First-principles data

r²SCAN shifted to the HSE06 gap gives monoclinic Y₂ErK₃O₆ (C2/m, #12) a refractive index in the long-wavelength limit of 1.79, an optical dielectric constant of 3.22, a n(589 nm) of 1.82, a long-wavelength Δn of 0.066, a birefringence at 589 nm of 0.071 and a Vd of 44.

r²SCAN+rVV10 shifted to the HSE06 gap gives Cu(NO3)2 (P-1) a refractive index in the long-wavelength limit of 1.84, an optical dielectric constant of 3.37, a n(589 nm) of 1.88, a long-wavelength Δn of 0.493, a birefringence at 589 nm of 0.540 and a Vd of 22. As measured, Cu(NO3)2 (phase not stated) has a refractive index of 1.719 (at 589 nm, middle principal value).

r²SCAN shifted to the HSE06 gap predicts that hexagonal AuCuY₂O₄ (P6̄m2, #187) has a refractive index in the long-wavelength limit of 2.15, an optical dielectric constant of 4.61, a n(589 nm) of 2.24, a long-wavelength Δn of 0.131, a birefringence at 589 nm of 0.180 and a Vd of 16.

r²SCAN shifted to the HSE06 gap predicts that trigonal AcLi₃P₂ (P3̄m1, #164) has a refractive index in the long-wavelength limit of 3.02, an optical dielectric constant of 9.14, a n(589 nm) of 3.49, a long-wavelength Δn of 0.021, a birefringence at 589 nm of 0.056 and a direct absorption edge (α = 1 μm⁻¹) of 1.57 eV.

r²SCAN+rVV10 shifted to the HSE06 gap predicts that orthorhombic MgGdCsTe₃ (Cmcm, #63) has a refractive index in the long-wavelength limit of 2.39, an optical dielectric constant of 5.73, a n(589 nm) of 2.62, a long-wavelength Δn of 0.124, a birefringence at 589 nm of 0.226 and a direct absorption edge (α = 1 μm⁻¹) of 2.65 eV.

r²SCAN shifted to the HSE06 gap predicts that triclinic Cu₂PbTeO₆ (P1, #1) has a refractive index in the long-wavelength limit of 2.20, an optical dielectric constant of 4.84, a n(589 nm) of 2.35, a long-wavelength Δn of 0.192, a birefringence at 589 nm of 0.317 and a Vd of 7.2.

r²SCAN shifted to the HSE06 gap predicts that rhombohedral Rh₃ScNa₄O₈ (R3̄m, #166) has a refractive index in the long-wavelength limit of 2.17, an optical dielectric constant of 4.72, a n(589 nm) of 2.26, a long-wavelength Δn of 0.247, a birefringence at 589 nm of 0.288 and a Vd of 18.

r²SCAN shifted to the HSE06 gap predicts that rhombohedral Nb₃LaSr₃O₁₂ (R3, #146) has a refractive index in the long-wavelength limit of 2.10, an optical dielectric constant of 4.41, a n(589 nm) of 2.15, a long-wavelength Δn of 0.140, a birefringence at 589 nm of 0.151 and a Vd of 30.

r²SCAN shifted to the HSE06 gap predicts that monoclinic CsBS₃O₁₁ (P2₁/c, #14) has a refractive index in the long-wavelength limit of 1.54, an optical dielectric constant of 2.37, a n(589 nm) of 1.55, a long-wavelength Δn of 0.009, a birefringence at 589 nm of 0.009 and a Vd of 82.

r²SCAN+rVV10 shifted to the HSE06 gap predicts that orthorhombic Ca₂SbF (Cmce, #64) has a refractive index in the long-wavelength limit of 2.68, an optical dielectric constant of 7.17, a n(589 nm) of 3.20, a long-wavelength Δn of 0.331, a birefringence at 589 nm of 0.649 and a direct absorption edge (α = 1 μm⁻¹) of 1.85 eV.

r²SCAN shifted to the HSE06 gap predicts that Ca3(PO4)2 (P21/c) has a refractive index in the long-wavelength limit of 1.55, an optical dielectric constant of 2.40, a n(589 nm) of 1.56, a long-wavelength Δn of 0.030, a birefringence at 589 nm of 0.030 and a Vd of 69. Experiment gives it a refractive index of 1.588 (α, at 589 nm, least principal value) and a size of the birefringence of 0.003 (α).

r²SCAN+rVV10 shifted to the HSE06 gap gives triclinic CH₄O₇P₂Pu (P1̄, #2) a refractive index in the long-wavelength limit of 1.77, an optical dielectric constant of 3.12, a n(589 nm) of 1.80, a long-wavelength Δn of 0.064, a birefringence at 589 nm of 0.074 and a Vd of 28.

r²SCAN+rVV10 shifted to the HSE06 gap gives tetragonal ZrZn₆Ba₆S₁₄ (I4/mcm, #140) a refractive index in the long-wavelength limit of 2.33, an optical dielectric constant of 5.45, a n(589 nm) of 2.46, a long-wavelength Δn of 0.060, a birefringence at 589 nm of 0.078 and a direct absorption edge (α = 1 μm⁻¹) of 2.81 eV.

r²SCAN+U shifted to the HSE06 gap gives rhombohedral ScMn₂BiO₆ (R3, #146) a refractive index in the long-wavelength limit of 2.79, an optical dielectric constant of 7.78, a n(589 nm) of 3.08, a long-wavelength Δn of 0.043, a birefringence at 589 nm of 1.020 and a direct absorption edge (α = 1 μm⁻¹) of 1.78 eV.

r²SCAN shifted to the HSE06 gap gives beta-gallium sesquiselenide (Cc, #9) a refractive index in the long-wavelength limit of 2.62, an optical dielectric constant of 6.86, a n(589 nm) of 2.90, a long-wavelength Δn of 0.021, a birefringence at 589 nm of 0.152 and a direct absorption edge (α = 1 μm⁻¹) of 2.26 eV. Experimentally, Ga2Se3 (F-43m) has a refractive index of 2.7 (Wemple-DiDomenico fit to the index from reflectance below the gap). Experimentally, Ga2Se3 (phase not stated) has an electronic permittivity of 8.9.

r²SCAN+rVV10 shifted to the HSE06 gap predicts that monoclinic NH₄Sm(C₂O₄)(SO₄)·H₂O (P2₁/c, #14) has a refractive index in the long-wavelength limit of 1.64, an optical dielectric constant of 2.70, a n(589 nm) of 1.66, a long-wavelength Δn of 0.030, a birefringence at 589 nm of 0.034 and a Vd of 58.

r²SCAN shifted to the HSE06 gap predicts that tetragonal HfCu₄Se₄ (I4̄2m, #121) has a refractive index in the long-wavelength limit of 2.74, an optical dielectric constant of 7.53, a n(589 nm) of 3.01, a long-wavelength Δn of 0.013, a birefringence at 589 nm of 0.012 and a direct absorption edge (α = 1 μm⁻¹) of 2.46 eV.

r²SCAN+rVV10 shifted to the HSE06 gap predicts that monoclinic C₁₁H₁₃BrO (P2₁, #4) has a refractive index in the long-wavelength limit of 1.73, an optical dielectric constant of 3.01, a n(589 nm) of 1.77, a long-wavelength Δn of 0.240, a birefringence at 589 nm of 0.269 and a Vd of 28.

r²SCAN+rVV10 shifted to the HSE06 gap gives Tl3Mg2Cl7 (Cmmm) a refractive index in the long-wavelength limit of 1.96, an optical dielectric constant of 3.85, a n(589 nm) of 2.01, a long-wavelength Δn of 0.019, a birefringence at 589 nm of 0.021 and a Vd of 26.

r²SCAN shifted to the HSE06 gap gives orthorhombic Np₃Se₅ (Pnma, #62) a refractive index in the long-wavelength limit of 3.18, an optical dielectric constant of 10.1, a n(589 nm) of 3.17, a long-wavelength Δn of 0.125, a birefringence at 589 nm of 0.194 and a direct absorption edge (α = 1 μm⁻¹) of 1.16 eV.

r²SCAN+U shifted to the HSE06 gap gives MnAl6Si4O19 (P21/m) a refractive index in the long-wavelength limit of 1.80, an optical dielectric constant of 3.23, a n(589 nm) of 1.86, a long-wavelength Δn of 0.095, a birefringence at 589 nm of 0.136 and a Vd of 12.

r²SCAN+rVV10 shifted to the HSE06 gap predicts that orthorhombic InMnYTe₃ (Cmcm, #63) has a refractive index in the long-wavelength limit of 3.12, an optical dielectric constant of 9.73, a n(589 nm) of 3.92, a long-wavelength Δn of 0.117, a birefringence at 589 nm of 0.327 and a direct absorption edge (α = 1 μm⁻¹) of 1.70 eV.

r²SCAN shifted to the HSE06 gap gives monoclinic SnTi₂Ca₂O₈ (C2/m, #12) a refractive index in the long-wavelength limit of 1.97, an optical dielectric constant of 3.89, a n(589 nm) of 2.02, a long-wavelength Δn of 0.122, a birefringence at 589 nm of 0.138 and a Vd of 29.

r²SCAN shifted to the HSE06 gap gives triclinic NbNaAs₂O₇ (P1, #1) a refractive index in the long-wavelength limit of 1.89, an optical dielectric constant of 3.59, a n(589 nm) of 1.94, a long-wavelength Δn of 0.136, a birefringence at 589 nm of 0.160 and a Vd of 28.

r²SCAN+rVV10 shifted to the HSE06 gap predicts that monoclinic Se₂IBr (C2/c, #15) has a refractive index in the long-wavelength limit of 3.54, an optical dielectric constant of 12.5, a n(589 nm) of 3.94, a long-wavelength Δn of 2.545, a birefringence at 589 nm of 4.080 and a direct absorption edge (α = 1 μm⁻¹) of 1.16 eV.

r²SCAN shifted to the HSE06 gap predicts that marcasite FeS2 (Pnnm) has a refractive index in the long-wavelength limit of 3.42, an optical dielectric constant of 11.7, a n(589 nm) of 3.77, a long-wavelength Δn of 0.282, a birefringence at 589 nm of 0.358 and a direct absorption edge (α = 1 μm⁻¹) of 2.91 eV. As measured, FeS2 (Pa-3) has a refractive index of 3.07 and an electronic permittivity of 21.32 (infrared reflectivity oscillator fit).

r²SCAN shifted to the HSE06 gap gives monoclinic Sn₂Na₆S₇ (C2/c, #15) a refractive index in the long-wavelength limit of 2.04, an optical dielectric constant of 4.15, a n(589 nm) of 2.13, a long-wavelength Δn of 0.056, a birefringence at 589 nm of 0.069 and a Vd of 14.

r²SCAN+U+rVV10 shifted to the HSE06 gap predicts that monoclinic CoYRbCl₆ (C2, #5) has a refractive index in the long-wavelength limit of 1.67, an optical dielectric constant of 2.79, a n(589 nm) of 1.69, a long-wavelength Δn of 0.019, a birefringence at 589 nm of 0.021 and a Vd of 40.

r²SCAN+rVV10 shifted to the HSE06 gap gives orthorhombic zirconium oxydifluoride (Pca2₁, #29) a refractive index in the long-wavelength limit of 1.79, an optical dielectric constant of 3.21, a n(589 nm) of 1.81, a long-wavelength Δn of 0.021, a birefringence at 589 nm of 0.022 and a Vd of 50.

r²SCAN+rVV10 shifted to the HSE06 gap gives C26H40P2 (P-1) a refractive index in the long-wavelength limit of 1.72, an optical dielectric constant of 2.96, a n(589 nm) of 1.76, a long-wavelength Δn of 0.174, a birefringence at 589 nm of 0.199 and a Vd of 29.

r²SCAN shifted to the HSE06 gap gives Bi2CuPtO6 (P21/c) a refractive index in the long-wavelength limit of 2.67, an optical dielectric constant of 7.11, a n(589 nm) of 3.26, a long-wavelength Δn of 0.342, a birefringence at 589 nm of 0.747 and a direct absorption edge (α = 1 μm⁻¹) of 2.05 eV.

r²SCAN shifted to the HSE06 gap predicts that orthorhombic NaKRbF₄ (Cmc2₁, #36) has a refractive index in the long-wavelength limit of 1.56, an optical dielectric constant of 2.44, a n(589 nm) of 2.10, a long-wavelength Δn of 0.364, a birefringence at 589 nm of 0.945 and a direct absorption edge (α = 1 μm⁻¹) of 2.21 eV.